Computed values

DFT-PBE gives trigonal HfMoN$_{2}$ (No. 164) a density ρ of 11.39 g/cm3, a mean distance to the closest neighbouring atom of 2.229 Å, an a-axis length of 2.962 Å and a lattice parameter c of 5.805 Å.
DFT-PBE predicts that MgZn3S4 (Cm) has a density ρ of 3.458 g/cm3, a mean distance to the closest neighbouring atom of 2.370 Å, an a-axis length of 14.41 Å, a lattice parameter b of 3.895 Å, a lattice parameter c of 6.748 Å and a β angle of the conventional unit cell of 117.9 deg.
DFT (LDA) predicts that orthorhombic K$_{2}$GeWF$_{12}$ (No. 65) has a density ρ of 3.961 g/cm3, a mean distance to the closest neighbouring atom of 1.895 Å, an a-axis length of 7.051 Å, a lattice parameter b of 7.355 Å, a lattice parameter c of 9.099 Å and an average of the 6 shortest interatomic distances from the Ge site of 1.806 Å.
DFT-PBEsol gives tetragonal Sr$_{5}$Ag$_{4}$Al (No. 123) a density ρ of 5.187 g/cm3, a mean distance to the closest neighbouring atom of 3.333 Å, an a-axis length of 3.824 Å and a d$_{avg}$ (Ag site to first-shell neighbours) of 3.476 Å.
DFT-PBEsol predicts that HfW2O6 (C2) has a density ρ of 8.619 g/cm3, a mean distance to the closest neighbouring atom of 1.913 Å, an a-axis length of 10.64 Å, a lattice parameter b of 3.955 Å, a lattice parameter c of 6.055 Å and a β angle of the conventional unit cell of 103.9 deg.
DFT-PBE predicts that tetragonal Sr$_{2}$TiBiO$_{6}$ (No. 123) has a density ρ of 6.038 g/cm3, a mean distance to the closest neighbouring atom of 2.173 Å, an a-axis length of 4.176 Å, a lattice parameter c of 8.326 Å and an average of the 6 shortest interatomic distances from the Bi site of 2.147 Å.
PBE+D3(BJ) predicts that tetragonal ZnSn$_{3}$O$_{4}$ (No. 99) has a density ρ of 5.856 g/cm3, a mean distance to the closest neighbouring atom of 2.157 Å, an a-axis length of 3.871 Å, a lattice parameter c of 9.188 Å and an average of the 4 shortest interatomic distances from the Zn site of 2.008 Å.
DFT-PBE gives tetragonal Ce$_{2}$Ni$_{2}$In (No. 127) a density ρ of 8.197 g/cm3, a mean distance to the closest neighbouring atom of 2.794 Å, an a-axis length of 7.537 Å, a lattice parameter c of 3.655 Å and an average of the 6 shortest interatomic distances from the Ce site of 2.886 Å. In the lab, it shows a = 7.53, c = 3.722 Å (polycrystal, X-ray powder diffraction).
DFT-PBE gives Al2PSb (R-3m) a density ρ of 4.314 g/cm3, a mean distance to the closest neighbouring atom of 2.636 Å, an a-axis length of 3.708 Å, a lattice parameter c of 20.04 Å and an average of the 6 shortest interatomic distances from the Al site of 2.725 Å.
DFT (r2SCAN) predicts that LaTe (Pm-3m) has a density ρ of 7.211 g/cm3, a mean distance to the closest neighbouring atom of 3.416 Å, an a-axis length of 3.944 Å and a minimum La–neighbor distance d$_{min}$ of 3.416 Å. In the lab, LaTe (cubic, Fm-3m) shows a density of 6.68 g/cm³ (theoretical density).
DFT-PBE predicts that trigonal CdZnSSe (No. 156) has a density ρ of 4.838 g/cm3, a mean distance to the closest neighbouring atom of 2.476 Å, an a-axis length of 4.102 Å, a lattice parameter c of 27.21 Å and an average of the 4 shortest interatomic distances from the Cd site of 2.603 Å.
DFT-PBEsol gives orthorhombic Ga$_{3}$SbN$_{4}$ (No. 38) a density ρ of 6.294 g/cm3, a mean distance to the closest neighbouring atom of 1.982 Å, an a-axis length of 3.180 Å, a lattice parameter b of 6.963 Å, a lattice parameter c of 9.221 Å and an average of the 4 shortest interatomic distances from the Sb site of 2.205 Å.
DFT-PBEsol predicts that rhombohedral Na$_{2}$TaNbO$_{6}$ (No. 148) has a density ρ of 5.823 g/cm3, a mean distance to the closest neighbouring atom of 2.064 Å, an a-axis length of 5.498 Å, a lattice parameter c of 13.59 Å and an average of the 3 shortest interatomic distances from the Na site of 2.406 Å.
DFT-PBEsol gives monoclinic CaMgOS (No. 11) (Pm order with 50% unlike pairs) a density ρ of 3.042 g/cm3 and a mean distance to the closest neighbouring atom of 2.328 Å.
DFT-PBEsol predicts that trigonal RuCoNi (No. 156) has a density ρ of 10.48 g/cm3, a mean distance to the closest neighbouring atom of 2.482 Å, an a-axis length of 2.558 Å, a lattice parameter c of 6.114 Å and an average of the 12 shortest interatomic distances from the Ni site of 2.538 Å.
DFT-PBEsol predicts that tetragonal Hf$_{2}$Ag (No. 139) has a density ρ of 12.97 g/cm3, a mean distance to the closest neighbouring atom of 2.969 Å, an a-axis length of 3.174 Å, a lattice parameter c of 11.81 Å and an average of the 12 shortest interatomic distances from the Ag site of 3.037 Å.